First-principles data

CrSb (F-43m), at 10 gigapascals; PBE; V/N 24.8 Å3/atom [measured: CrSb (P63/mmc) at ambient pressure: volume 19.88 Å³/atom (diffraction)]